How well do first-principles methods describe EuI2 (P21/c)?

Density: calculated: PBE 5.24 g/cm³; PBEsol 5.82 g/cm³; r²SCAN+rVV10 5.64 g/cm³ | expt.: 5.5 g/cm³ (monoclinic, 298 K)
Volume: calculated: PBEsol 38.59 Å³/atom; r²SCAN+rVV10 39.82 Å³/atom; PBE 42.86 Å³/atom; CHGNet 0.3.0 (machine-learned potential) 42.42 Å³/atom | expt.: 41.04 Å³/atom (diffraction)
Formation energy: calculated: PBE -1.618 eV/atom; r²SCAN+rVV10 -1.852 eV/atom | expt.: -574.6 kJ/mol, or -1.985 eV/atom (formation enthalpy, 298 K, Knudsen effusion)